Computed values

We ran HSE06@PBE on rock-salt BaO [Fm$\bar{3}$m] and found that its calculated lowest direct bandgap is 3.446 eV. In the lab, BaO (Fm-3m) shows a smallest direct gap of 3.98 eV (NaCl type, single crystal, 2 K, direct gap at X point).
We ran DFT (LDA) on a sheet of ordered Sn$_{0.5}$Ge$_{0.5}$Se [P2$_1$/m] (1 layer thick) and found that its calculated lowest direct bandgap is 1.100 eV.
We ran DFT (LDA) on rock-salt InN [Fm-3m] (remark: doubtful: the gap is so narrow that the bands may be crossed or inverted) and found that its calculated lowest direct bandgap is 0.997 eV. In the lab, InN (P63mc) shows a band gap of 0.67 eV (direct).
When a sheet of ordered GaTe$_{0.5}$Se$_{0.5}$ [R3m] (4 monolayers) is calculated with HSE06@PBE, the calculated lowest direct bandgap is 1.023 eV. When GaTe0.5Se0.5 (alloy, monoclinic, C2/m) is measured, the band gap is 1.8 eV (nanostructure, photoluminescence).
We ran HSE06@PBE on the Cs$_2$GeCl$_6$ (111) surface [Fm$\bar{3}$m] (film 17.1 angstroms in thickness) and found that its calculated lowest direct bandgap is 3.488 eV.
When the orthorhombic SrH$_2$ (001) surface (film 18.0 angstroms in thickness) is calculated with RPBE, the calculated lowest direct bandgap is 3.058 eV.
We ran hybrid DFT (HSE06) on a sheet of BAs [Fmm2] (1 layer) and found that its calculated lowest direct bandgap is 1.204 eV. Experimentally, bulk BAs (zinc blende, F-43m) has a smallest direct gap of 4.12 eV (300 K, spectroscopic ellipsometry).
We ran DFT (LDA) on a sheet of SnPtS$_2$Se$_2$ [P2/m] (1 layer thick) and found that its calculated lowest direct bandgap is 1.257 eV.
When Ge3SSeTe [Cm] is calculated with RPBE, the calculated lowest direct bandgap is 0.635 eV.
We ran hybrid DFT (HSE06) on the TiGe$_2$O$_6$ (001) surface [C2/c] (film 10.5 angstroms in thickness) and found that its calculated lowest direct bandgap is 4.406 eV.
When the ordered In$_{0.5}$Al$_{0.5}$N (110) surface [I$\bar{4}$2d] (film 8.3 angstroms in thickness) is calculated with DFT (PBEsol), the calculated lowest direct bandgap is 0.993 eV. In experiments on In0.5Al0.5N (alloy, wurtzite, P63mc), the optical gap is 2.56 eV (film, sputtered on sapphire, degenerate n-type 10^20-10^21 cm-3, Burstein-Moss shifted).
We ran HSE06@PBE on the B2 KCl (110) surface [Pm$\bar{3}$m] (film 16.3 angstroms in thickness) and found that its calculated lowest direct bandgap is 5.482 eV. Experimentally, bulk KCl (NaCl type, Fm-3m) has a band gap of 8.5 eV.